DFT results

monoclinic CsInTe3(010) surface [P2_1/c, #14], 13.3 Å film; HSE06@PBE; electron affinity 2.8 eV
rhombohedral ordered Si0.5Ge0.25Sn0.25(11-20) surface [R3m, #160], 8.2 Å film, hydrogen-capped; r2SCAN+rVV10; electron affinity 3.3 eV
α-arsenic, 2D sheet, 1 layer; HSE06 hybrid DFT; electron affinity 3.5 eV
rhombohedral Li2HCl(11-20) surface [R-3m, #166], 5.0 Å film; r2SCAN meta-GGA; electron affinity 1.3 eV
NaNbO3 [R3c], (11-20) surface, 5.4 Å film; GGA-PBEsol; electron affinity 2.1 eV
rhombohedral InAlSe3(11-20) surface [R3c, #161], 13.3 Å film; HSE06@PBE; electron affinity 4.8 eV
2H-CuAlO2 [P63/mmc], (11-20) surface, 5.8 Å film; optB88-vdW; electron affinity 3.6 eV
rhombohedral TlAlSSe(11-20) surface [R3m, #160], 7.3 Å film; GGA-PBE; electron affinity 4.3 eV
chalcopyrite In0.5Ga0.5P(110) surface, 8.0 Å film; HSE06@PBE; electron affinity 3.7 eV
monoclinic BiSb3S2Te4(010) surface [Cm, #8], 8.3 Å film; r2SCAN+D3(BJ); electron affinity 4.0 eV
GeSiO4 [C2221], (110) surface, 5.0 Å film; GGA-PBEsol; electron affinity 4.2 eV
rhombohedral SnGeSSe(11-20) surface [R3m, #160], 4.0 Å film; GGA-PBE; electron affinity 3.5 eV
chalcopyrite CGSe(110) surface [I-42d, #122], 7.8 Å film; GGA-PBE; electron affinity 3.8 eV [measured: CuGaSe2 (I-42d): electron affinity = 4 eV]
BaSrHgAs2 [P3m1], (11-20) surface, 4.6 Å film; GGA-PBEsol; electron affinity 3.2 eV
wurtzite gallium monophosphide(11-20) surface [P6_3mc, #186], 11.5 Å film; optB88-vdW; electron affinity 4.0 eV [measured: GaP (F-43m): electron affinity = 4 eV (300 K)]
trigonal Al5GaN6(10-10) surface [P31m, #157], 14.1 Å film; PBEsol+D3; electron affinity 2.9 eV
hexagonal tungsten(IV) sulfide (WS2) [P6_3/mmc, #194], 2D sheet, 3 layers; DFT-LDA; electron affinity 4.3 eV [measured: WS2 (R3m): electron affinity = 3.62 eV (film, 1 layer, inverse photoemission with UPS)]
Sr2PdO3, (001) film, about 13 Å thick; GGA-PBEsol; electron affinity 2.6 eV
4H-carborundum(10-10) surface, 10.7 Å film, hydrogen-capped; r2SCAN meta-GGA; electron affinity 2.2 eV
ordered SnS0.25Se1.75, neutral S on the Se site (SSe) (site 4 of 7) in a sheet, 36-atom cell; HSE06 hybrid DFT (remark: doubtful); electron affinity 5.2 eV
monoclinic Sn3S2Se4 [Cm, #8], 2D sheet, 1 layer; HSE06@PBE (remark: doubtful); electron affinity 4.9 eV
cubic germanium (Ge) [Ia-3, #206], (110) slab, 7.4 Å film, hydrogen-capped; revPBE; electron affinity 4.0 eV
monoclinic ordered Hf0.5Ti0.5O2(100) surface [C2/m, #12], 5.0 Å film; GGA-PBEsol; electron affinity 3.3 eV
indium mononitride (InN), (11-20)-cut slab, about 7 Å thick; PBE0@PBE; electron affinity 4.7 eV
beta-indium(II) selenide, 2D sheet, 1 layer; rev-vdW-DF2; electron affinity 4.7 eV [measured: InSe (layered, R3m): electron affinity = 4.45 eV (few layers)]
monoclinic ordered Mg0.5Zn0.5O(010) surface [C2/m, #12], 7.5 Å film; GGA-PBEsol; electron affinity 4.0 eV
CuPt-ordered InAlP2 [R3m], (11-20) surface, 4.0 Å film; GGA-PBEsol; electron affinity 3.7 eV
ullmannite-type PdSbS(001) surface, 12.5 Å film; r2SCAN+rVV10; electron affinity 4.9 eV
tetragonal ordered Hf0.5Zr0.5S2(100) surface [I-4m2, #119], 10.1 Å film; GGA-PBE; electron affinity 5.1 eV
monoclinic Bi3SbSe2Te4 [Cm, #8], 2D sheet, 1 layer; HSEsol (remark: doubtful); electron affinity 4.8 eV
MoTe4Br [P-1], sheet, 1 layer; rVV10; electron affinity 4.3 eV
MoS2, sheet; GGA-PBE; electron affinity 4.2 eV